Calculated properties

crystal	symmetry	system	observed	functional	remark	result
Al5PAs4	I-4, tetragonal	-1.5% (001) biaxial strain	-	GGA-PBE	-	computed Eg (direct) 1.892 eV
InGaAlP3	Cm, monoclinic	-	-	GGA-PBEsol	-	computed band gap 1.39 eV
InGa2As3	P3m1, trigonal	-	-	GGA-PBEsol	-	formation energy -0.25 eV atom⁻¹
Ta4Co7Ge6	Im-3m, cubic	-	-	PBE+rVV10L	-	net spin moment 0.27 μB per atom
MgCd2HgS4	P1, triclinic	P1 configuration, 67% heteroatomic pairs	-	PBE+D3(BJ)	-	computed band gap 1.27 eV
SnGe3Se4	Pm, monoclinic	+2% [100] uniaxial strain	-	rev-vdW-DF2	-	V/N 24.7 Å^3/atom
Cr2TiS4	C2/m, monoclinic	uniaxial strain ∥ [001]: +2%, transverse dimensions constant	-	GGA-PBEsol	-	computed band gap 0.00 eV
Zr3N2O3	Cmc21, orthorhombic	-2.25% biaxial strain in (001), no Poisson relaxation	-	PET-OMAD-S+D3(BJ) (machine-learned potential)	-	E_strained − E_unstrained 21.27 meV/atom; average of the two in-plane principal stresses (tension taken as positive) -11.41 GPa
γ-silicon nitride	Fd-3m, cubic	-	formation enthalpy = -776 kJ/mol, or -1.149 eV/atom (powder, oxide melt drop solution calorimetry)	PET-OMAD-S (machine-learned potential)	-	formation energy -1.18 eV atom⁻¹
Sn3Si5	C2/c, monoclinic	lattice fixed to that of Ge3Si5	-	GGA-PBE	-	computed band gap 0.26 eV
CaPt	P213	-	-	r²SCAN	-	theoretical density 8.946 g cm⁻³; mean NN distance 2.930 angstrom; a-axis lattice constant 5.589 angstrom; mean distance between the calcium site and the 7 closest atoms 2.986 angstrom
Al4Se3S	P3m1, trigonal	-	-	r2SCAN+D3(BJ)	-	computed band gap 1.46 eV
Li2PdP2O7	Imma, orthorhombic	-	volume = 11.42 Å³/atom (diffraction)	PBE+U	-	V/N 12.9 Å^3/atom
In2Ga3P4As	Imm2, orthorhombic	-	-	PET-OMat-S+D3(BJ) (machine-learned potential)	-	Hill shear modulus 37.75 GPa; Young's modulus (Voigt–Reuss–Hill average) 96.09 GPa
MoGeC2	P63mc, hexagonal	under 6 GPa pressure	-	GGA-PBE	-	V/N 12.3 Å^3/atom
O3-sodium cobalt oxide	R-3m, rhombohedral	-	-	GGA-PBEsol	-	V/N 9.3 Å^3/atom
Ni3Cu	P-6m2	-	-	BLYP	-	net spin moment 0.39 μB per atom
PdAuSn8	C222, orthorhombic	-1% (001) biaxial strain	-	GGA-PBE	doubtful: the k-mesh, or the interpolation on it, may be too coarse	D(E) averaged from about 0.2 eV below to about 0.2 eV above EF 0.413 states/eV per atom
LuNbSe6	-	two-dimensional structure	-	GGA-PBEsol	doubtful	work function 5.48 eV
t-zirconium dioxide	-	-4.5% (100) biaxial strain	unstrained ZrO2 (tetragonal, P42/nmc): band gap = 5.8 eV	HSE06@PBE	-	computed band gap 5.76 eV
γ-triphosphorus pentanitride	Imm2, orthorhombic	-1.2% (001) biaxial strain	-	PET-OMat-S+D3(BJ) (machine-learned potential)	-	E_strained − E_unstrained 4.731 meV/atom; average of the two in-plane principal stresses (tension taken as positive) -7.050 GPa
PbSiGe2	P3m1	-	-	GGA-PBEsol	-	D(E) averaged from about 0.2 eV below to about 0.2 eV above EF 0.144 states/eV per atom; average band velocity magnitude at EF 4.098 10⁵ m/s
SiCl3	C2/m, monoclinic	[010], [100] shear strain component = +4.5%	-	rev-vdW-DF2	-	E_strained − E_unstrained 1.149 meV/atom; shear stress σs 0.289 GPa
TaMg	Pm-3m	-	-	r²SCAN	doubtful: the cell is unstable against strain in DFT	elastic stiffness c11 96.99 GPa; elastic stiffness c12 124.4 GPa; elastic stiffness c44 95.80 GPa